Benchmark for BiAlSeCl4 (I-4)

Volume
- calculated, r²SCAN+rVV10: 28.34 Å³/atom
- lab: 28.73 Å³/atom (diffraction)